Nb3Mo3PbGe (space group R3, rhombohedral) was studied in OFR2, where its density of states within about 0.2 eV of the Fermi level equals 0.449 states/eV per atom.

Within r2SCAN, CsCoS2 (space group Immm, orthorhombic) ((100) biaxial strain, ε = -1.5%) is found to have a lattice constant a of 5.411 Å, a lattice constant b of 7.072 Å, a lattice constant c of 11.95 Å, a density of 3.717 g/cm³, a mean distance to the nearest neighbour of 2.528 Å and a shortest distance from Co to its first shell of neighbours of 2.207 Å.

Within rev-vdW-DF2, Si9C7 (space group P3m1, trigonal) (under 4 GPa) is found to have a volume of 11 Å³ per atom.

Within LC-ωPBE, Li2SrCrO4 (space group I-42m) is found to have a volume of 12 Å³ per atom.

Within r2SCAN, PbSrZr2O6 (space group P4/mmm, tetragonal) (under 6 GPa) is found to have a lattice constant a of 4.109 Å, a lattice constant c of 8.223 Å, a density of 6.856 g/cm³, a mean distance to the nearest neighbour of 2.221 Å and a mean distance from the Zr site to its 6 nearest neighbours of 2.055 Å.

Within HSE06, Mn2Cl2BrI (space group R3m, rhombohedral) (+1% strain applied along the [0001] axis) is found to have a largest spin moment on one atom of 4.582 μB.

In the lab, SiO2 (P42/mnm) shows an optical gap of 8.75 eV (single crystal, 290 K, optical absorption threshold). SiO2 (space group Ama2) was studied in HSE06, where its calculated smallest direct gap equals 7.557 eV and its median energy of the optical transitions equals 15.63 eV.

Within PBEsol, BaNiO3 (space group P63mc, hexagonal) is found to have a hole mass (harmonic mean over directions) of 2.011 m_e.

Within SevenNet-0 (machine-learned potential), Mg2In3 (space group R-3m, rhombohedral) ((11-20) biaxial strain, ε = -1.5%) is found to have an energy relative to the unstrained cell of 0.947 meV/atom and a mean in-plane stress, positive in tension of -0.409 GPa.

Pt7Ag (space group Fm-3m, cubic) was studied in MACE-MPA-0 (machine-learned potential), where its shear modulus (Hill average) equals 58.99 GPa, its Young's modulus (Hill average) equals 162.8 GPa, its elastic constant C11 equals 277.2 GPa, its elastic constant C12 equals 201.2 GPa, its elastic constant C44 equals 79.17 GPa and its Poisson's ratio (Hill average) equals 0.380.

Within PET-OMat-S (machine-learned potential), Cd6Zn4Se2TeS7 (space group Pm, monoclinic) is found to have a volume of 25 Å³ per atom.

C28H24N2O4Se4 (space group P-1, triclinic) was studied in HSE06+D3, where its calculated smallest direct gap equals 1.853 eV.